[rSCAN] NiRh2Sn in Fm-3m: volume = 14.6 Å³/atom; vs measured: volume = 14.44 Å³/atom (diffraction)
[DFT-LDA] InAlSb2 in #115, at a pressure of 4 GPa: lattice constant a = 4.334 Å, lattice constant c = 6.102 Å, density = 5.582 g/cm³, mean distance to the nearest neighbour = 2.623 Å, shortest distance from Al to its first shell of neighbours = 2.594 Å, longest distance from Al to its first shell of neighbours = 2.594 Å
[optB86b-vdW+U] LuTaO4 in P-4m2: theoretical band gap = 2.48 eV
[MS2] In in #229, -1% axial strain in the [111] direction: volume = 25.6 Å³/atom; vs measured: unstrained In (I4/mmm): volume = 26.14 Å³/atom (diffraction)
[HSE03] SrPbTi2O6 in #99: theoretical band gap = 2.48 eV; vs measured: Pb0.5Sr0.5TiO3 (alloy): optical gap = 3.55 eV (film)
[PET-MAD-S 1.6 (machine-learned potential)] Pb3Sn2S5 in #12, +3.38% shear deformation between [100] and [010]: energy relative to the unstrained cell = -6.519 meV/atom, shear stress = 0.476 GPa
[MACE-MPA-0 (machine-learned potential)] 1T-PdTe2, +2% axial strain in the [1-100] direction: lowest optical phonon at the zone centre (negative if imaginary) = 59.11 cm⁻¹
[MACE-MPA-0 (machine-learned potential)] Zn3Bi2 in #224: volume = 28.3 Å³/atom
[DFT (PBE)] NiAs-type CrTe in #194, antiferromagnetic order between adjacent (0001) planes: volume = 22.2 Å³/atom; vs measured: CrTe (P63/mmc): volume = 21.31 Å³/atom (diffraction)
[DFT (PBE)] Pb3HfTi2O9 in #35: theoretical band gap = 2.15 eV
[DFT (PBEsol)] Cu2AuAg in #25, (001) plane strained biaxially by +0.5%: longest distance from Ag to its first shell of neighbours = 2.768 Å, strain normal to the (001) plane = -0.543 %
[PET-OMat-S (machine-learned potential)] AlB2-type VB2, -1.6% axial strain in the [1-100] direction (remark: without LO-TO splitting): top optical phonon = 955 cm-1
[r2SCAN meta-GGA] TiTa5Ir6 in #10, at a pressure of 12 GPa: density of states within about 0.4 eV of the Fermi level = 0.561 states/eV per atom
[DFT (PBEsol)] Ge3CO8 in C2 (remark: doubtful): hole mass (harmonic mean over directions) = 2.990 m_e
[rev-vdW-DF2] WMoO6 in #11, -2% axial strain in the [001] direction: hole mass (harmonic mean over directions) = 1.769 m_e, energy relative to the unstrained cell = 0.810 meV/atom, uniaxial stress, positive in tension = -0.594 GPa
[DFT (PBE)] Au6GaAlF12 in #166, at a pressure of 20 GPa: theoretical smallest direct gap = 0.153 eV